DFT results

When SrMg<sub>5</sub> in #191 is calculated with r²SCAN, the bulk modulus is 31 GPa. We ran r2SCAN+rVV10 on BaTlBi in P3m1 and found that its shear modulus is 14 GPa and its Young's modulus is 37 GPa. We ran DD-r2SCANH with spin-orbit coupling on Pb<sub>4</sub>MgSeS<sub>4</sub> in #87 and found that its theoretical band gap is 1.22 eV. We ran r²SCAN on Ti<sub>2</sub>AlC in #166 and found that its bulk modulus is 145 GPa. Experiment gives Ti2AlC (P63/mmc) a bulk modulus of 139.6 GPa (300 K, resonant ultrasound spectroscopy).